Simulation summary

compound	symmetry	theory	result	measured
Li2In2GeS6	Cc, no. 9	MS2	length of lattice vector a 12.251 Å; length of lattice vector b 7.138 Å; c lattice constant 12.189 Å; interaxial angle β 109.93 °	a = 12.165, b = 7.084, c = 12.131 Å (single crystal, 296 K, single-crystal diffraction, on the paper's own axes)
rock-salt BaTe	Fm-3m, no. 225	r2SCAN0	length of lattice vector a 7.052 Å	a = 7 Å (cF8)
NaI	Fm-3m	DFT-PBE	length of lattice vector a 6.533 Å	a = 6.46 Å (300 K)
CdIn2S4	Fd-3m	DFT-r2SCAN	length of lattice vector a 10.920 Å	a = 10.797 Å (spinel)
alpha-SrAl2O4	-	rVV10	length of lattice vector a 5.221 Å; length of lattice vector b 8.888 Å; c lattice constant 8.491 Å; interaxial angle β 93.54 °	a = 8.444, b = 8.822, c = 5.16 Å (298 K, powder diffraction, on the paper's own axes)
Pb5S2I6	C2/m, no. 12	PBE0	length of lattice vector a 14.930 Å; length of lattice vector b 4.487 Å; c lattice constant 14.908 Å; interaxial angle β 98.79 °	a = 14.338, b = 4.437, c = 14.552 Å (single crystal, single-crystal X-ray diffraction, on the paper's own axes)
Pb2V2O5(SeO3)2	P-1, no. 2	rVV10	length of lattice vector a 6.889 Å; length of lattice vector b 7.247 Å; c lattice constant 9.939 Å; unit cell angle ∠(b, c) 96.79 °; interaxial angle β 92.73 °; interaxial angle gamma 95.17 °	-
chalcopyrite CuAlS2	-	HSEsol	length of lattice vector a 5.280 Å; c lattice constant 10.417 Å	a = 5.323, c = 10.44 Å (chalcopyrite, 298 K)
K2AgVS4	Fddd, no. 70	MS2	length of lattice vector a 5.754 Å; length of lattice vector b 13.059 Å; c lattice constant 22.383 Å	a = 5.807, b = 12.939, c = 22.296 Å (diffraction, on the paper's own axes)
orpiment (As2S3)	P21/c	rVV10	length of lattice vector a 4.231 Å; length of lattice vector b 9.594 Å; c lattice constant 12.442 Å; interaxial angle β 109.42 °	a = 4.263, b = 9.606, c = 12.184 Å (monoclinic alpha (orpiment), 300 K, P21/c setting, synchrotron powder XRD, on the paper's own axes)
rutile-type IrO2	-	DFT-PBEsol	length of lattice vector a 4.471 Å; c lattice constant 3.154 Å	a = 4.49, c = 3.14 Å (rutile)
orthorhombic OsB2	Pmmn	rev-vdW-DF2	length of lattice vector a 2.878 Å; length of lattice vector b 4.691 Å; c lattice constant 4.087 Å	a = 2.872, b = 4.684, c = 4.076 Å (diffraction, on the paper's own axes)